1. SnGe (R-3m): PBEsol volume 28.8 Å^3/atom
2. MnCdSe₂ (Pm): PET-OMat-S (machine-learned potential) volume 27.8 Å^3/atom
3. AgO4I (I-42m), +2.4% biaxial strain in the (001) plane: PET-OMAD-S+D3(BJ) (machine-learned potential) volume 15.5 Å^3/atom; vs experiment: unstrained AgO4I (I41/a): volume 14.51 Å³/atom (diffraction)
4. SnPb (I-4m2), at 2 GPa: PBE ΔV/V -4.278 %
5. AlGa₂In₂P₅ (Cm): PBEsol formation energy per atom -0.34 eV per atom
6. tetragonal silver gallium disulfide, started as Cc: WC computed E_gap 0.81 eV; vs experiment: band gap 2.73 eV (direct)
7. VRb₂PAs (Immm): PBE D(EF) 0.423 states/eV per atom, spin polarization near the Fermi level 24.44 %, largest on-site spin moment 1.768 μB
8. ZrHfGe₂O₈ (Pm): MACE-MPA-0 (machine-learned potential) (remark: without LO-TO splitting) ω_max(Γ) 749 cm-1